Computed values

With PBEsol, we obtain for Al2HfB6 [P6/mmm] a net magnetic moment μ of 0.00 μ_B/atom.

With r2SCAN, we obtain for ZnFeKAs2 [I-4m2] a hole effective mass in the heaviest direction of 0.57 mₑ, a vertical energy spacing from the valence band edge to the next band below of 1.13 eV, a minimum interband spacing to the next-higher band over near-edge electron states of 0.19 eV and a minimum energy spacing between the highest and second-highest valence bands near the band edge of 0.97 eV.

Calculations on AuKCl3 [C2/m] with HSE06 yield a theoretical direct band gap of 1.41 eV.

With r²SCANh, we obtain for SnCuHoCl6 [R3] a volume of 27.9 Å3/atom.

With r2SCAN, we obtain for SnPd2Ca2 [Fdd2] a formation enthalpy of -0.81 eV per atom.

With LAK, we obtain for Mg2ScCSb [P4/mmm] a formation enthalpy of -0.36 eV per atom.

Calculations on fluorite-type rhodium dihydride (at: L) with r²SCAN, harmonic yield a lowest Γ-point optical phonon frequency (r2SCAN, negative if imaginary) of 392 cm⁻¹, a max. phonon frequency at q = 0 (r2SCAN, without NAC) of 1047 cm⁻¹, a lowest cell-doubling phonon frequency (r2SCAN, negative if imaginary) of 92 cm⁻¹, a frequency of the leading phonon instability in r²SCAN (negative, 0 if no mode is unstable) of 0 cm⁻¹, a highest r2SCAN phonon frequency of 1230 cm⁻¹ and a r²SCAN mean phonon frequency of 593 cm⁻¹.

Calculations on hexagonal GST-124 with r²SCAN+D4 with independent particles and r²SCAN+D4's gap yield an ε∞ (IPA) of 44.38 and a polarization anisotropy of the absorption onset of 0.07 eV.

With PBEsol, we obtain for Al3ZnPd4 [R-3m] (wavelength: 633, thickness: 10) a CIE 1976 a,b chroma of 40, a fraction of incident solar radiation absorbed by a flat surface of 26 %, a daylight transmittance at a film thickness of 10 nm of 67 %, a photon-energy span of the hyperbolic band of 0.00 eV and a variation of reflectance R with polarisation at 633 nm of 2 points.

With r²SCAN+rVV10, we obtain for LiVO3 (lithium metavanadate) [C2/m] a volume of 11.4 Å3/atom.

Calculations on Nb2OS5 [P-1] with r²SCAN+rVV10 yield a volume of 18.3 Å3/atom.

Calculations on BaNaSb [P-62m] with r²SCAN+rVV10 yield a net magnetic moment μ of 0.00 μ_B/atom.

With r²SCAN+rVV10, we obtain for Li3Ge2Cl7 [P-1] a formation enthalpy of -1.49 eV per atom.

With r2SCAN, we obtain for CH2ClF (Freon 31) [P21] a principal EFG component Vzz at Cl of 34.33 10²¹ V/m², an asymmetry parameter of the electric field gradient at the chlorine site of 0.09, a ³⁵Cl nuclear quadrupole resonance frequency of 33.96 MHz and a ³⁵Cl quadrupolar coupling constant CQ of 67.83 MHz.

Calculations on ZrSiS (zirconium silicon sulfide) [P4/nmm] (wavelength: 827, thickness: 10) with r2SCAN yield a color coordinate b* of 2, a CIE 1976 a,b chroma of 3, a fraction of incident solar radiation absorbed by a flat surface of 54 %, a daylight transmittance at a film thickness of 10 nm of 29 %, a photon-energy span of the hyperbolic band of 0.34 eV and a variation of reflectance R with polarisation at 827 nm of 7 points.

With r2SCAN, we obtain for CsAuI4O12 [C2] an ε∞ (r2SCAN) of 3.77.

With a learned potential, at 300 K with vibrations, on a structure that the potential relaxed and DFT didn't, we obtain for Zr5CoBi3 [P63/mcm] a finite-temperature volume V at 300 K (MLIP, vibrations included) of 21.45 Å3/atom.

In experiments on MoLiS2 (P-1), the volume is 15.02 Å³/atom (diffraction). With r²SCAN+rVV10, we obtain for MoLiS2 [P-1] a volume of 15.2 Å3/atom.

With r²SCAN+rVV10, we obtain for LiAgAs2Te4 [C2/m] a crystal density of 6.19 g/cm³ and a crystal binding energy relative to isolated atoms of 2.82 eV per atom.

Calculations on MgLu2Se4 [P2/m] with perturbation theory for the dielectric response (r²SCAN) yield a clamped-ion dielectric constant ε∞ for polaron modeling of 6.51.

Calculations on Ti3ZrAs2 [I4/mmm] with PBEsol yield a crystal density of 6.50 g/cm³ and a density of states at the Fermi level of 0.59 per eV per atom.

Calculations on Mg7H12F2 [P2/m] with HSE06 yield a theoretical energy band gap of 5.02 eV.

With HSE06, we obtain for Tl3SbSe3 [P213] a theoretical direct band gap of 1.68 eV.

Calculations on AlCu2Ni2 [I4/mmm] with r2SCAN yield a crystal density of 7.97 g/cm³, a crystal binding energy relative to isolated atoms of 4.40 eV per atom and a density of states at the Fermi level of 0.476 per eV per atom.